## Ti2Sn3S6Se4 (No. 12)
rVV10 results
volume per atom: 23.9 A^3/atom

## TiMnAl2 (No. 123), Re replacing Mn (ReMn), sublattice concentration 1/8
BEEF-vdW results
DOS within ~0.4 eV of EF: 0.750 states/eV per atom
spin polarisation in the vicinity of the Fermi level: -16.62 %
net spin magnetization integrated over the cell: 18.99 Bohr magnetons
max. atomic spin moment ms: 2.498 Bohr magnetons

## Rb2MgMnF6 (No. 225), Ca replacing Mg (CaMg), sublattice concentration 1/4
DFT-HSE06 results
calculated largest energy gap near the Fermi level: 5.470 eV
calculated energy gap between occupied and unoccupied states: 5.470 eV
net spin magnetization integrated over the cell: 20 Bohr magnetons
max. atomic spin moment ms: 4.500 Bohr magnetons

## InAlPSb (R3m), Ge substituting for In (next to 4 Sb), 1 in 8
DFT-PBEsol results
ΔE_sub: 0.23 eV

## InB4P5 (No. 8), neutral In-on-P antisite defect (InP) (next to 3 B), simulation box of 30 atoms
SG4 results
DOS within ~0.4 eV of EF: 0.125 states/eV per atom

## Sc2MnTeO8 (No. 65), neutral Mn-on-Sc antisite defect (MnSc), simulation box of 24 atoms
GW (G0W0 from r2SCAN) results
calculated largest energy gap near the Fermi level: 0.944 eV
calculated energy gap between occupied and unoccupied states: 0.944 eV

## Y3Ni2Si2 (No. 71)
HISS results
calculated Eg: 0.00 eV

## IrPtGe2 (P21/m), (001) surface, 6.2 Å film
DFT-r2SCAN results
average nearest-neighbor distance: 2.437 Å
distance between the top and bottom atomic planes of the slab: 5.029 Å
minimum distance between any two atoms: 2.422 Å

## (11-20)-oriented HfNbCSn surface (No. 164), thickness t = 6.5 Å
DFT-r2SCAN results
average nearest-neighbor distance: 2.337 Å
distance between the top and bottom atomic planes of the slab: 5.157 Å
minimum distance between any two atoms: 2.096 Å

## ZnMoN2 (No. 186)
DFT-PBEsol results
volume per atom: 10.4 A^3/atom

## vanadia (No. 14), atomically thin sheet, 1-layer
r2SCAN+D3(BJ) results
average nearest-neighbor distance: 1.654 Å
geometric thickness (center to center of the outermost atoms): 3.839 Å
unit cell dimension a: 5.193 Å
unit-cell parameter b: 10.02 Å

## germanium oxide (No. 9)
MACE-MPA-0+D3(BJ) (machine-learned potential) results
volume per atom: 16.4 A^3/atom
measured: GeO2 (P42/mnm): volume 9.26 Å³/atom (diffraction)